r2SCAN meta-GGA run on Ba2MgPoO6 in #225 finished: density = 7.03 g/cm³, energy above competing phases = -71 meV/atom, cohesive energy = 4.79 eV/atom
the study of doping limits (r2SCAN+rVV10, against HSE06's band edges) run on In4AsP3 in #215 finished: n-type doping limit below the conduction-band bottom = -0.92 eV, p-type doping limit above the valence-band top = -0.47 eV
r2SCAN meta-GGA run on Ce4Tc7Ge6 in Im-3m finished: density = 9.24 g/cm³, cohesive energy = 5.35 eV/atom, states at Fermi level = 0.85 per eV per atom
HSE06 hybrid DFT run on ZnGa2HfN4 in #31 finished: net magnetic moment = 0.00 μB per atom
r2SCAN meta-GGA run on Co3Ga7 in #229 finished: calculated band gap = 0.00 eV
HSE06 hybrid DFT run on Cd3(BO3)2 in R-3c finished: calculated least direct gap = 3.43 eV, calculated band gap with spin-orbit coupling = 3.30 eV
DFT (PBEsol) run on Ta2MoHg in #129 finished: density = 15.37 g/cm³, states at Fermi level = 1.18 per eV per atom
r2SCAN meta-GGA run on PtAuGaSi in #31 finished: bulk modulus = 134 GPa
r2SCAN+U run on (100) gamma′-V2O5 surface, on: anion finished: adsorption energy of H on an anion = -0.87 eV
r2SCAN+rVV10 run on Al3SiTe2 in #160 finished: formation energy = -0.18 eV per atom
r2SCAN meta-GGA run on V2In2C in #164 finished: volume = 15.7 Å³ per atom
r2SCAN+rVV10 run on OsGe2 in C2/m, (111) surface finished: work function = 4.91 eV
r2SCAN meta-GGA run on Pb2BiIr3O11 in #201, neutral vacant oxygen site, O-rich finished: formation energy = 0.16 eV
r2SCAN meta-GGA run on TiCl2F2 in I41/a finished: net magnetic moment = 0.00 μB per atom
r2SCAN meta-GGA run on Mn4AlB5 in Cmcm finished: bulk modulus = 196 GPa
r2SCAN+rVV10 run on BaSiTeO6 in #149 finished: bulk modulus = 120 GPa
r2SCAN+rVV10 run on LiVO3·H2O in #11 finished: shear modulus = 32 GPa, Young's modulus = 82 GPa
r2SCAN meta-GGA run on Pd6Ga2Al5 in #166 finished: density = 7.82 g/cm³, cohesive energy = 4.49 eV/atom, states at Fermi level = 0.238 per eV per atom
r2SCAN+rVV10 run on BaHgS2 in I4/mcm finished: volume = 28.2 Å³ per atom [measured: BaHgS2 (Pmc21): volume 27.86 Å³/atom (296 K, diffraction)]
r2SCAN meta-GGA run on ZrTeO4 in P21/c finished: volume = 13.5 Å³ per atom
DFT (PBEsol) run on Ta8W6Mo2PtC8N7 in #187 finished: calculated band gap = 0.00 eV
HSE06 hybrid DFT run on Na15Sc7Ir8O30 in #12 finished: formation energy = -1.96 eV per atom
r2SCAN meta-GGA run on (210) full-Heusler ScCo2Si surface finished: work function = 3.72 eV
r2SCANh run on Be11PtSe12 in #53 finished: formation energy = -0.72 eV per atom